GaVO4 (Cmcm), +0.75% uniaxial strain along [100] / r²SCAN / average volume per atom 11.5 Å^3/atom
ordered Ag₂GeS₂Te₀.₅Se₀.₅ (#8), (001) biaxial strain, ε = -2% / GGA-PBEsol / average volume per atom 23.1 Å^3/atom
GeSi₂C₃ (#156) / r2SCAN+rVV10 / average volume per atom 11.7 Å^3/atom
Mg₂SnZnSe₄ (#12) / WC / average volume per atom 21.9 Å^3/atom
Ir₂Rh₃Ag (#156) / optB88-vdW / average volume per atom 14.9 Å^3/atom
CsAg₂TlSe₂ (#164) / TPSSh / average volume per atom 29.2 Å^3/atom
Ti₂Nb₂WRu₃ (#99), ordering with P4mm symmetry, 17% of pairs unlike / r²SCAN / average volume per atom 15.4 Å^3/atom
SnSi₂O₆ (#21), at 5 gigapascals / PET-OMAD-S (machine-learned potential) / average volume per atom 15.2 Å^3/atom
UPt2Sn (P63/mmc), +2.4% biaxial strain in the (0001) plane / r²SCAN (remark: doubtful: the cell isn't fully relaxed) / average volume per atom 22.3 Å^3/atom
Cs₄CdSc₂Cl₁₂ (#166) / MS0 / average volume per atom 30.6 Å^3/atom
LaAu4Pb3 (P4/mmm) / TM / average volume per atom 24.9 Å^3/atom
neptunium tribromide (NpBr₃) (#176), (0001) biaxial strain, ε = +1.6% / GGA-PBEsol / average volume per atom 29.0 Å^3/atom; vs experiment: unstrained NpBr3 (P63/m): volume = 29.73 Å³/atom (diffraction)